{"compound": "CuPt-ordered In2PAs", "space_group": "R3m", "system": "+3% biaxial strain in the (10-10) plane", "method": "GFN1-xTB (tight binding)", "mean atomic volume [Å^3/atom]": 28.0}
{"compound": "Ba2FeIn2O6", "space_group": "C2/m, no. 12", "method": "PBE+U", "mean atomic volume [Å^3/atom]": 16.6}
{"compound": "Ga6N5As", "space_group": "P3m1", "method": "GFN1-xTB (tight binding)", "mean atomic volume [Å^3/atom]": 14.6}
{"compound": "MoNbCN", "space_group": "R3m, no. 160", "method": "MACE-MPA-0 (machine-learned potential)", "mean atomic volume [Å^3/atom]": 10.7}
{"compound": "Si5Ge2Sn3", "space_group": "Cm, no. 8", "system": "+2% biaxial strain in the (001) plane", "method": "PET-OMat-S (machine-learned potential)", "mean atomic volume [Å^3/atom]": 25.7}
{"compound": "GaBNP", "space_group": "P3m1, no. 156", "system": "at 15 GPa", "method": "WC", "mean atomic volume [Å^3/atom]": 11.0}
{"compound": "TaRuCu2", "space_group": "P4/mmm", "method": "RPBE", "mean atomic volume [Å^3/atom]": 14.2}
{"compound": "wurtzite zinc sulphide", "measured": "volume = 19.81 Å³/atom (diffraction)", "method": "PET-OMAD-S (machine-learned potential)", "mean atomic volume [Å^3/atom]": 19.2}
{"compound": "Hf3NbO8", "space_group": "P-4m2, no. 115", "method": "PBEsol", "mean atomic volume [Å^3/atom]": 10.7}
{"compound": "CuPt-ordered InGaAs2", "space_group": "R3m, no. 160", "system": "+0.5% uniaxial strain along [0001]", "method": "SevenNet-0+D3(BJ) (machine-learned potential)", "mean atomic volume [Å^3/atom]": 25.8}
{"compound": "Fe2PdNiB4", "space_group": "Pm, no. 6", "method": "LDA", "mean atomic volume [Å^3/atom]": 8.1}
{"compound": "klockmannite CuSe", "space_group": "P63/mmc", "measured": "volume = 19.31 Å³/atom (diffraction)", "method": "PBE+D3(BJ)", "mean atomic volume [Å^3/atom]": 19.7}
{"compound": "TiSiO4 (titanium orthosilicate)", "space_group": "Cmmm, no. 65", "system": "+2% uniaxial strain along [001]", "method": "PBE", "mean atomic volume [Å^3/atom]": 9.4}
{"compound": "CaSnO2", "space_group": "P4mm, no. 99", "method": "rev-vdW-DF2", "mean atomic volume [Å^3/atom]": 17.5}
{"compound": "Ga3PAs2", "space_group": "Imm2, no. 44", "method": "PBE+D3", "mean atomic volume [Å^3/atom]": 22.6}
{"compound": "CoNi2Cu2", "space_group": "R3m, no. 160", "system": "-1.5% biaxial strain in the (0001) plane", "method": "r2SCAN", "mean atomic volume [Å^3/atom]": 10.7}
{"compound": "simple cubic silicon", "system": "at 10 GPa", "measured": "Si (Fd-3m) at ambient pressure: volume = 20.02 Å³/atom (298 K, diffraction)", "method": "PBE", "mean atomic volume [Å^3/atom]": 15.0}
{"compound": "NiWMo2", "space_group": "Cmm2, no. 35", "system": "-0.8% uniaxial strain along [100]", "method": "PBEsol", "mean atomic volume [Å^3/atom]": 14.2}
{"compound": "In2TlGaTe4", "space_group": "I222, no. 23", "system": "-3.6% biaxial strain in the (100) plane", "method": "PBE", "mean atomic volume [Å^3/atom]": 31.3}
{"compound": "LaHfFe4Si4", "space_group": "C2/m", "method": "SevenNet-0 (machine-learned potential)", "mean atomic volume [Å^3/atom]": 14.7}
{"compound": "PtGeAs", "space_group": "F-43m, no. 216", "method": "r2SCAN", "mean atomic volume [Å^3/atom]": 18.6}
{"compound": "Sc2AlN3", "space_group": "P4/mmm, no. 123", "method": "PET-MAD-S 1.6 (machine-learned potential)", "mean atomic volume [Å^3/atom]": 10.4}
{"compound": "Pb3NSb", "space_group": "Pm-3m, no. 221", "method": "LDA", "mean atomic volume [Å^3/atom]": 25.3}
{"compound": "MgZn2O3", "space_group": "C2/m, no. 12", "system": "+0.75% biaxial strain in the (001) plane", "method": "rigid-ion Morse (force field)", "mean atomic volume [Å^3/atom]": 9.3}